First-principles data

With DFT (r2SCAN), we obtain for tetragonal Ti2Sc2N3 in I4/mmm an atomic volume of 11.9 Å^3/atom.

With DFT (r2SCAN), we obtain for hexagonal Ga6La2Sr in P6/mmm an atomic volume of 24.5 Å^3/atom.

With HSE06+D3, we obtain for tetragonal ZnHgGe2As4 in I-4 an atomic volume of 23.0 Å^3/atom.

With r²SCAN+rVV10, we obtain for monoclinic Au5Ca4Ge3 in Cm an atomic volume of 21.0 Å^3/atom.

With DFT (r2SCAN), we obtain for orthorhombic Sr2Ge an atomic volume of 33.6 Å^3/atom. As measured, Sr2Ge (Pnma) has a volume of 33.67 Å³/atom (diffraction).

With DFT (r2SCAN), we obtain for orthorhombic Sn5CaO11 in Cmcm an atomic volume of 13.8 Å^3/atom.

With r²SCAN+rVV10, we obtain for benjaminite (Bi7Ag3S12) an atomic volume of 23.9 Å^3/atom.

Calculations on tetragonal Ga4GeSb2Se in I-42m with r²SCANh yield an atomic volume of 26.1 Å^3/atom.